Crystal	Space group	System	Functional	Result	measured
Ga2PAs	R3m	-	DFT-LDA	unit-cell edge length a 3.887 angstrom; cell length c 38.08 angstrom	-
Ni4GeSi3	Amm2	-	DFT (PBEsol)	unit-cell edge length a 3.284 angstrom; cell length b 6.049 angstrom; cell length c 9.419 angstrom; volumetric mass density 6.952 g cm⁻³; mean nearest-neighbour distance 2.335 angstrom; average nearest-neighbor distance around Ni (CN = 6) 2.381 angstrom	-
TiHfCN	R3m	Zr_Hf center, 1 of 7 replaced	DFT (PBE)	unit-cell edge length a 3.158 angstrom; cell length c 15.43 angstrom; mean dopant-site bond length (CN = 6) 2.281 angstrom; change in average atomic volume 0.241 %	-
alpha-AgGaO2	-	-	r2SCAN meta-GGA	unit-cell edge length a 2.991 angstrom; cell length c 18.63 angstrom; volumetric mass density 7.232 g cm⁻³; mean nearest-neighbour distance 2.024 angstrom; shortest interatomic distance d_min 1.998 angstrom	a = 2.991, c = 18.555 Å (3-layer polytype, powder XRD)
MnCo2	P-3m1	-	DFT (PBEsol)	unit-cell edge length a 2.414 angstrom; cell length c 5.940 angstrom; volumetric mass density 9.571 g cm⁻³; mean nearest-neighbour distance 2.402 angstrom; shortest interatomic distance d_min 2.402 angstrom	-
Sn3SiGe4	P3m1	Sb_Si center, 1 of 4 replaced	DFT (PBEsol)	unit-cell edge length a 4.258 angstrom; cell length c 13.84 angstrom; mean dopant-site bond length (CN = 4) 2.728 angstrom; change in average atomic volume 2.054 %	-
Sr4Sn2BiSbP4	Fmm2	Ca_Sr center (next to 5 P and 1 Sn), 1 of 8 replaced	DFT (PBE)	unit-cell edge length a 8.813 angstrom; cell length b 8.823 angstrom; cell length c 18.02 angstrom; mean dopant-site bond length (CN = 6) 3.106 angstrom; change in average atomic volume -1.224 %	-
HfSnS2Se2	Pm	-	PBE+D3(BJ)	unit-cell edge length a 5.985 angstrom; cell length b 3.667 angstrom; cell length c 6.542 angstrom; volumetric mass density 6.006 g cm⁻³; mean nearest-neighbour distance 2.579 angstrom; β angle of the conventional unit cell 90.89 deg	-